r2SCAN run on orthorhombic Sc₂Pt₂Ga (space group Immm, no. 71) finished: atomic volume = 18.1 Å3/atom
r2SCAN run on cubic Ca₃Fe₄P₄ (space group I-43m, no. 217) finished: atomic volume = 16.6 Å3/atom
r2SCAN+rVV10 run on monoclinic SrCaN (space group P2₁/m, no. 11) finished: atomic volume = 26.6 Å3/atom
r2SCAN+U run on triclinic K₂Cu(SeO₄)₂ (space group P-1, no. 2) finished: atomic volume = 17.8 Å3/atom
r2SCAN+rVV10 run on rhombohedral FrSbO₃ (space group R-3, no. 148) finished: atomic volume = 21.5 Å3/atom
r2SCAN run on Hf6CuAl2 (space group P-62m) finished: atomic volume = 19.7 Å3/atom
r2SCAN run on Sr2CaPt (space group Pnma) finished: atomic volume = 35.4 Å3/atom
r2SCAN run on Mg2Ag5Ga (space group Pbam) finished: atomic volume = 17.3 Å3/atom
r2SCAN+rVV10 run on rhombohedral Rb₂HgNpBr₆ (space group R-3, no. 148) finished: atomic volume = 37.5 Å3/atom
r2SCAN run on tetragonal ScMn₄Ga₈ (space group I4/mmm, no. 139) finished: atomic volume = 15.1 Å3/atom
r2SCAN run on hexagonal Zr₃Ni₂IrAl₃ (space group P-62m, no. 189) finished: atomic volume = 16.5 Å3/atom
r2SCAN+rVV10 run on monoclinic PbPtI₆ (space group C2/m, no. 12) finished: atomic volume = 42.5 Å3/atom
r2SCAN run on tetragonal La₆AgIn (space group I4/mmm, no. 139) finished: atomic volume = 32.7 Å3/atom
r2SCAN run on AgGa2Al (space group R3m) finished: atomic volume = 16.9 Å3/atom
r2SCAN run on tetragonal ScMgMo (space group P4/nmm, no. 129) finished: atomic volume = 20.3 Å3/atom
r2SCAN+rVV10 run on rhombohedral NiPtTe₃ (space group R-3m, no. 166) finished: atomic volume = 22.9 Å3/atom
r2SCAN run on D019 Mg₀.₂₅Cd₀.₇₅ finished: atomic volume = 21.0 Å3/atom; vs observed: volume 21.22 Å³/atom (diffraction)
r2SCAN run on rhombohedral LaMn₁₂C₆ (space group R-3m, no. 166) finished: atomic volume = 10.9 Å3/atom
r2SCAN run on monoclinic Zr₄Ti₂Ga₃C₃ (space group C2/c, no. 15) finished: atomic volume = 15.7 Å3/atom
r2SCAN+rVV10 run on orthorhombic CsHoHgTe₃ (space group Cmcm, no. 63) finished: atomic volume = 36.3 Å3/atom
r2SCAN run on rhombohedral Ca₃RhZn₈ (space group R3m, no. 160) finished: atomic volume = 17.5 Å3/atom
r2SCAN run on rhombohedral Pd₄Al₃ (space group R-3, no. 148) finished: atomic volume = 14.3 Å3/atom
r2SCAN run on tetragonal Sr₄ScIn₅ (space group P4/mmm, no. 123) finished: atomic volume = 30.8 Å3/atom
r2SCAN+rVV10 run on triclinic C₁₀H₁₇ON (space group P1, no. 1) finished: atomic volume = 8.0 Å3/atom; vs observed: volume 8.70 Å³/atom (298 K, diffraction)